Simulation summary

Formula; Space group; System; measured; Method; Remark; Result
tetragonal tungsten disilicide; I4/mmm, No. 139; -; a = 3.21, c = 7.88 Å (tetragonal); PBE; -; "lattice parameter a 3.232 Å; c lattice constant 7.876 Å"
ordered InSb0.5As0.5; P-4m2, No. 115; -; InSb0.5As0.5 (alloy, zinc blende, F-43m): band gap 0.11 eV (film, 5 K, magneto-infrared transmission); PBEsol0; doubtful: the run may have ended in a false, metastable or unconverged electronic or spin state; calculated band gap 0.00 eV
ordered GeS0.5Se0.25Te0.25; Cm, No. 8; (010) surface plane, 4.0 Å thick layer; -; PET-OMat-S (machine-learned potential); -; E_surf 0.18 J/m^2
Cs2SnBr2I4; I4/mmm, No. 139; (101) surface plane, 13.6 Å thick layer; -; PBE; -; electron affinity (EA) 5.03 eV
β-gallium oxide; -; (100) surface plane, 6.0 Å thick layer; -; RPBE; doubtful: it includes the strain energy of another functional's geometry; E_surf 0.31 J/m^2
ZrSnS4; Imma, No. 74; -; -; PBEsol; -; "lattice parameter a 7.268 Å; lattice constant b 7.287 Å; c lattice constant 10.47 Å; mass per unit volume 4.052 g cm⁻³; mean nearest-neighbour (NN) spacing 2.549 Å; smallest interatomic separation 2.547 Å"
tantalum pentoxide; Pmmn, No. 59; (010) surface plane, 13.0 Å thick layer; -; PET-OMAD-S (machine-learned potential); -; E_surf 0.77 J/m^2
ordered Ga0.75Al0.25As; R3m, No. 160; (11-20) surface plane, 10.0 Å thick layer; Ga0.75Al0.25As (alloy, F-43m): band gap 1.81 eV (film, 300 K, direct, reflectivity); LDA; -; calculated band gap 0.70 eV
MgSn2GeO4; Pm, No. 6; 2D slab, 2-layer stack; -; rVV10; -; "mean nearest-neighbour (NN) spacing 2.063 Å; z_max − z_min of the atomic positions 7.225 Å; average spacing between neighboring layers 4.771 Å"
SnO2; P3121; (0001) surface, 10.4 Å film; SnO2 (P42/mnm): ionisation energy 8.6 eV; r2SCAN; -; ionization energy 7.66 eV
PtCu2; I4/mmm, No. 139; (100) surface plane, 6.9 Å thick layer; -; EAM (force field); -; E_surf 2.36 J/m^2
SnPbSi3Ge5; Cm, No. 8; -; -; PET-OMAD-S (machine-learned potential); -; "G_Hill 30.63 GPa; VRH-averaged elastic modulus E 78.55 GPa; max. Γ phonon freq. (computed cell) 378.4 cm-1; mixing energy relative to Sn2Si3Ge5 and Pb2Si3Ge5 in the Imm2 structure 0.862 meV per atom; Poisson's ratio (Voigt–Reuss–Hill average) 0.282; longitudinal wave speed cL in a polycrystal 4.370 km s⁻¹"
hcp Pd; P63/mmc; (0001) surface, 6.8 Å film; -; PBEsol; -; "mean nearest-neighbour (NN) spacing 2.725 Å; geometric slab thickness excluding atomic radii 4.532 Å; smallest interatomic separation 2.725 Å"
lanthanum antimonide; -; film with its surfaces parallel to the (001) planes, thickness of about 13 Å, with substitution of the outermost La by Lu; -; PBE; -; workfunction 4.35 eV
rock-salt lithium chloride; -; -; electronic permittivity 2.7 (NaCl type, infrared reflectivity oscillator fit), refractive index 1.662 (NaCl type, at 589 nm, 291 K); r2SCAN; -; "average ε∞ 2.827; polarization-averaged long-wavelength refractive index 1.681; optical anisotropy Δn (ne − no) 0.000"
Si4CGe3; Amm2, No. 38; substitutional bismuth impurity at the silicon site (Bi_Si) (next to 2 C), substituted fraction x = 1/16; -; LDA; doubtful: it includes the strain energy of another functional's geometry; substitutional energy -0.43 eV